According to PET-MAD-S 1.6 (machine-learned potential), WVC2 (Pmm2) (remark: without LO-TO splitting) has a highest phonon wavenumber at q = 0 (without LO–TO splitting) of 619 cm^-1.

At the PET-OMAD-S (machine-learned potential) level, Al3CuPt (P3m1) (remark: without LO-TO splitting) shows a highest phonon wavenumber at q = 0 (without LO–TO splitting) of 362 cm^-1.

According to PET-MAD-S 1.6 (machine-learned potential), wurtzite boron phosphide (P6_3mc) (at 7.5 GPa) (remark: without LO-TO splitting) has a highest phonon wavenumber at q = 0 (without LO–TO splitting) of 848 cm^-1. Experiment gives BP (zinc blende, F-43m) at ambient pressure a highest zone-centre phonon of 794 cm⁻¹ (300 K, Raman scattering).

According to PET-OMat-S (machine-learned potential), MnCoPtNi5 (Immm) (remark: without LO-TO splitting) has a highest phonon wavenumber at q = 0 (without LO–TO splitting) of 273 cm^-1.

According to LDA, sodium hydrosulfide (P2_1/m) ([001]–[010] shear strain: +5.4%) (remark: without LO-TO splitting) has a highest phonon wavenumber at q = 0 (without LO–TO splitting) of 2377 cm^-1.

At the GGA-PBEsol level, ilmenite sodium antimonate (R-3) (-0.5% biaxial strain parallel to (0001)) (remark: without LO-TO splitting) shows a highest phonon wavenumber at q = 0 (without LO–TO splitting) of 648 cm^-1.

According to LAK, Al2AsSb (P-4m2) (remark: without LO-TO splitting) has a highest phonon wavenumber at q = 0 (without LO–TO splitting) of 364 cm^-1.

According to r²SCAN, rutile iridium oxide (under uniaxial strain of -2% in the [001] direction) (remark: without LO-TO splitting) has a highest phonon wavenumber at q = 0 (without LO–TO splitting) of 754 cm^-1. Measurements on unstrained IrO2 (rutile, P42/mnm) find a highest zone-centre phonon of 752 cm⁻¹ (A1g, highest of Raman-active modes only, Raman scattering).